LaZn₅ (space group P6/mmm, hexagonal), (112̄0) surface by r2SCAN → work function 4.00 eV
thortveitite (Sc2Si2O7) (space group C2/m) by HSE06 → volume 11.5 Å³/atom; vs experiment: volume = 11.47 Å³/atom (diffraction)